Cd2 O7 P2 in #12; PBE; compression modulus 103 GPa
Al1 In1 O3 in #146; PBE (remark: doubtful); hole effective mass m$_h$* harmonically averaged over directions 2.815 m0
Hf1 N4 Nb3 in #25; PBE; mean density of states in a window of roughly ±0.4 eV centred on E$_F$ 0.322 states/eV per atom; energy relative to the Imm2 ordering 0.918 meV per atom
ordered Ga$_{0.5}$In$_{0.5}$Bi in #156; PET-MAD-S 1.6 (machine-learned potential); compression modulus 37 GPa
t-HfO$_2$; PBEsol (remark: without LO-TO splitting); top zone-centre optical mode 674 cm-1; vs measured: HfO2 (P21/c): highest zone-centre phonon = 773 cm⁻¹ (Raman scattering)
I1 K1 in #194, at 2 gigapascals; GW (G0W0@PBE); theoretical minimum direct energy gap 6.026 eV; vs measured: I1 K1 (rocksalt, Fm-3m) at ambient pressure: band gap = 6.2 eV
Co1 Fe1 Ni1 in #156, under uniaxial strain of +2% in the [0001] direction; MEAM (force field); energy relative to the unstrained structure 3.536 meV per atom; uniaxial stress (tension positive) 5.001 GPa
ordered Cd$_{0.5}$Hg$_{0.5}$O in #123; SevenNet-l3i5 (machine-learned potential); V/N 14 Å³ per atom; vs measured: Cd0.5Hg0.5O (C2/m): volume = 15.04 Å³/atom (diffraction)
Bi2 Ca1 Pd4 Zr1 in #166, (0001) in-plane biaxial strain of +1.5%, no out-of-plane cell relaxation; PBEsol; mean density of states in a window of roughly ±0.2 eV centred on E$_F$ 0.260 states/eV per atom; energy relative to the unstrained structure 6.591 meV per atom; mean in-plane stress σ$_∥$ (positive = tensile) 3.428 GPa
Ga2 In3 N6 Sc1 in #8, in the unit cell of ScIn$_3$Al$_2$N$_6$; SCAN (remark: doubtful); hole effective mass m$_h$* harmonically averaged over directions 1.226 m0
Ge2 N4 Si1 in #160; PBEsol; theoretical energy band gap 1.9 eV
Ni in #139; LDA (remark: doubtful); mean density of states in a window of roughly ±0.4 eV centred on E$_F$ 2.189 states/eV per atom
Sn2SeTe in R-3m, +1.5% uniaxial strain along [1-100]; PBE; V/N 30 Å³ per atom
Se2 Zr1 in #29; PBE; hole effective mass m$_h$* harmonically averaged over directions 0.283 m0
C3 Nb3 Si1 V1 in #156, under uniaxial strain of -1% in the [1$\bar{1}$00] direction; PBE; V/N 12 Å³ per atom
layered perovskite Sr$_2$TiO$_4$; PBEsol; isotropic shear modulus μ (Hill approximation) 80.10 GPa; Hill-averaged Young's modulus 201.3 GPa; C$_{11}$ 263.6 GPa; C$_{12}$ 67.05 GPa; C$_{13}$ 82.64 GPa
Pb1 S4 Sc2 in #62, under uniaxial strain of +3% in the [001] direction; PBE; V/N 22 Å³ per atom; vs measured: unstrained Pb1 S4 Sc2 (Pnma): volume = 21.40 Å³/atom (diffraction)
Pt3PdGeSi3 in Pm, -3% biaxial strain in the (010) plane; r2SCAN; mean density of states in a window of roughly ±0.2 eV centred on E$_F$ 0.224 states/eV per atom
Zr2Ge2SeS in P4mm; PET-OMAD-S (machine-learned potential); heat of formation -1.2 eV atom⁻¹
Al1 F6 K2 Na1 in #225, ε$_{biax}$ = +0.75% in the (111) plane; PBE; V/N 14 Å³ per atom; vs measured: unstrained Al1 F6 K2 Na1 (Fm-3m): volume = 13.36 Å³/atom (diffraction)
N3 Nb1 Ta2 in #44, under uniaxial strain of +1.2% in the [001] direction; PBEsol; V/N 11 Å³ per atom
Ga1 Mn2 N1 Ni1 in #123; PET-OMat-S (machine-learned potential); V/N 11 Å³ per atom
Ag1 Li1 Sn2 in #164; PBE; crystal density 6.245 g/cm³; nearest-neighbor distance averaged over all atoms 2.786 angstrom; lattice parameter a 4.447 angstrom; lattice constant c 5.469 angstrom; average Ag-site bond length (8 nearest neighbors) 2.811 angstrom
Mn1 Nb1 O3 in #161; r2SCAN; maximum site-projected spin moment 4.460 μB